DFT results

TmCsTe₂ (R3̄m, #166); LDA+U; density of states N(E) averaged over approximately E_F ± 0.2 eV: 1.422 states/eV per atom; Fermi velocity averaged over the Fermi surface: 1.510 10⁵ m/s; spin polarization near the Fermi level: -52.06 %; largest single-site spin moment (m_max): 1.296 μB
Nb₂Ru (I4/mcm, #140); DFT-PBEsol; lowest zone-center optical phonon frequency (negative if imaginary): 77.66 cm⁻¹; R(589 nm): 63.91 %; RI at 589 nm: 3.551; extinction coefficient at 589 nm: 4.317; RI at 193 nm: 1.245; extinction coefficient at 193 nm: 2.842
C14H6Mn2O6 (P-1), at 3 GPa; HSE06+D3; calculated smallest valence-to-conduction band gap at the same k-point: 3.958 eV
Fr₈ZrSnTe₈ (Amm2, #38); PET-MAD-S 1.6 (machine-learned potential); enthalpy of formation: -1.07 eV per atom
In₂GaAs₃ (C2/m, #12); DFT-PBEsol; lattice parameter a: 5.670 Å; b-axis length: 5.543 Å; length of lattice vector c: 16.64 Å; ρ: 6.658 g/cm^3; mean distance to the closest neighbouring atom: 2.659 Å; interaxial angle β in the conventional cell: 90.85 deg
La₆GeTe₃S₂ (C2/m, #12), +1.2% uniaxial strain along [010]; HSE12s+SOC; density of states N(E) averaged over approximately E_F ± 0.4 eV: 0.384 states/eV per atom
As₂SSe₂ (R3̄m, #166), +2.4% uniaxial strain along [11-20]; TM; calculated smallest valence-to-conduction band gap at the same k-point: 0.484 eV
NaAlS₂ (R3m, #160); hybrid DFT (HSE06); enthalpy of formation: -1.20 eV per atom
CsHgN₃O₆ (R3, #146); TASK; CBM effective mass: 0.38 m0
ScMnPd₄ (F4̄3m, #216); r2SCAN+rVV10; magnetic moment per atom: 0.83 μB/atom
In₃Ga₃P₂As₄ (P3m1, #156), +1.6% biaxial strain in the (11-20) plane; DFT (r2SCAN); strain component in the direction normal to (112̄0): -0.909 %
ordered Mg₀.₄Hg₀.₆Te (I4̄m2, #119); SevenNet-0 (machine-learned potential); cell volume per atom: 36.0 Å^3/atom
LiCd₂GaS₄ (I4̄, #82), +4.5% biaxial strain in the (001) plane, other dimensions held; DFT (r2SCAN); CBM effective mass: 0.22 m0
TiInBr6 (R-3); DFT (r2SCAN) (remark: without LO-TO splitting); highest-frequency Γ mode without LO–TO splitting: 220 cm⁻¹
LuBiH₂O₂S₂ (Pm, #6), on the lattice of YLuH2O2S2; LAK; CBM effective mass: 0.46 m0
ZrMn2 (Fd-3m); WC (remark: doubtful: it includes the strain energy of another functional's geometry); enthalpy of formation: -0.19 eV per atom [measured: ZrMn2 (P63/mmc): formation enthalpy = -66.6 kJ/mol, or -0.2301 eV/atom (high-temperature drop calorimetry)]
ZrFe2Ge (Fm-3m); SevenNet-0 (machine-learned potential) (remark: without LO-TO splitting); highest-frequency Γ mode without LO–TO splitting: 194 cm⁻¹
TaNbCo₄Mo₂ (P4̄m2, #115), +1% biaxial strain in the (001) plane; DFT (r2SCAN); density of states N(E) averaged over approximately E_F ± 0.2 eV: 1.298 states/eV per atom; E_strained − E_unstrained: 1.371 meV atom⁻¹; mean in-plane stress (negative in compression): 2.016 GPa
Ti₃V₂Co₃ (Immm, #71); MACE-MPA-0 (machine-learned potential) (remark: without LO-TO splitting); highest-frequency Γ mode without LO–TO splitting: 281 cm⁻¹
Ga₄Al₄AsPSb₆ (Cm, #8), at 3 GPa; DFT (r2SCAN); lattice parameter a: 28.59 Å; b-axis length: 4.177 Å; length of lattice vector c: 7.231 Å; ρ: 4.861 g/cm^3; mean distance to the closest neighbouring atom: 2.527 Å; distance from antimony to the closest atom in its first coordination shell: 2.587 Å
In₃AlSb₂As₂ (P3m1, #156); PBE0; calculated smallest valence-to-conduction band gap at the same k-point: 0.757 eV
iron telluride (FeTe) (P6₃/mmc, #194); SCAN; density of states N(E) averaged over approximately E_F ± 0.2 eV: 0.870 states/eV per atom; Fermi velocity averaged over the Fermi surface: 3.661 10⁵ m/s; spin polarization near the Fermi level: -44.47 %; largest single-site spin moment (m_max): 2.708 μB [measured: FeTe (P4/nmm): ordered moment = 2.3 μB (for Fe, approximate)]
Ti₃TaC₂N₂ (R3̄m, #166), +0.75% biaxial strain in the (10-10) plane; GFN1-xTB (tight binding); cell volume per atom: 9.2 Å^3/atom
LiAgSr₂Te₂F₂ (P4̄m2, #115); DFT-PBEsol; lowest zone-center optical phonon frequency (negative if imaginary): 56.26 cm⁻¹
MnFe₂Ni (P4/mmm, #123); AM05 (remark: doubtful: it includes the strain energy of another functional's geometry); enthalpy of formation: -0.01 eV per atom
Hf3S4Te2 (C2/m); DFT (r2SCAN); density of states N(E) averaged over approximately E_F ± 0.2 eV: 0.102 states/eV per atom
InB₃P₃As (Cm, #8), +0.5% biaxial strain in the (001) plane; hybrid DFT (HSE06); calculated smallest valence-to-conduction band gap at the same k-point: 0.931 eV
Nb2Mn (I4/mmm); OFR2; cell volume per atom: 15.3 Å^3/atom
La₅Nb₂O₁₂ (C2/m, #12), +2.25% uniaxial strain along [100]; optB86b-vdW; density of states N(E) averaged over approximately E_F ± 0.4 eV: 0.108 states/eV per atom
Mo₂TiSiC₄ (P3m1, #156); optB86b-vdW; cell volume per atom: 12.2 Å^3/atom
RbCuSe (P6₃/mmc, #194); DFT-PBEsol; cell volume per atom: 25.4 Å^3/atom
FePd₂Ni (P2/m, #10), at 4 GPa; WC; density of states N(E) averaged over approximately E_F ± 0.2 eV: 0.957 states/eV per atom; Fermi velocity averaged over the Fermi surface: 3.077 10⁵ m/s; spin polarization near the Fermi level: -69.43 %; largest single-site spin moment (m_max): 3.059 μB